DFT results

Compound, Symmetry, Theory, E_form [eV/atom], experiment
KGaSb₄, "Pnma, No. 62", HSE06, -0.30, -
PdPtB, Fdd2, r2SCAN, -0.29, -
Cr3Ge, Pm-3n, r2SCAN, 0.03, -
BaCuCl₃, "P2₁/c, No. 14", r2SCAN+rVV10, -2.04, -
ZnAuGaS3, P1, r2SCAN+rVV10, -0.60, -
Ca(OH)I, "P6₃mc, No. 186", HSE06+D3, -1.97, -
LiPbI3, Cmc21, HSE06+D3, -0.91, -
InGeTe, "P3m1, No. 156", r2SCAN+rVV10, 0.02, -
HgTiS₂, "R-3m, No. 166", r2SCAN+rVV10, -1.11, -
beta-SrSi₂, "I4₁/amd, No. 141", r2SCAN, -0.41, "formation enthalpy -120.9 kJ/mol (298 K, Knudsen effusion mass spectrometry and weight loss)"
Hf9W4Se, P63/mmc, r2SCAN, -0.27, -
Au₂SiO₃, "P2₁2₁2₁, No. 19", HSE06, -1.23, -
Sr₂PdCu, "P2₁/m, No. 11", r2SCAN, -0.35, -
Zr₂Cd, "I4/mmm, No. 139", r2SCAN, -0.13, -
CaSn(AsO₄)₂, "C2/m, No. 12", r2SCAN, -1.87, -
VSO₄, "Cmcm, No. 63", r2SCAN+U, -1.87, -